First-principles data

Within LDA, H4NF (P63mc) (+0.5% biaxial strain in the (0001) plane) (remark: without LO-TO splitting) is found to have a highest-frequency Γ mode without LO–TO splitting of 3052 1/cm. When unstrained H4NF (P63mc) is measured, the highest zone-centre phonon is 2876 cm⁻¹ (powder, Raman spectroscopy).

Ge2Si (C2/m) (under 4 GPa) was studied in PBE (remark: without LO-TO splitting), where its highest-frequency Γ mode without LO–TO splitting equals 479 1/cm.

Within r2SCAN, ordered Mg0.5Zn0.5Se (R-3m) (uniaxially strained by +2% along [0001]) (remark: without LO-TO splitting) is found to have a highest-frequency Γ mode without LO–TO splitting of 270 1/cm.

A nanosheet of C (uniaxial strain of +1% in the sheet plane, transverse to the shortest primitive vector) was studied in rSCAN (remark: doubtful: the k-mesh, or the interpolation on it, may be too coarse; without LO-TO splitting), where its highest-frequency Γ mode without LO–TO splitting equals 1612 1/cm.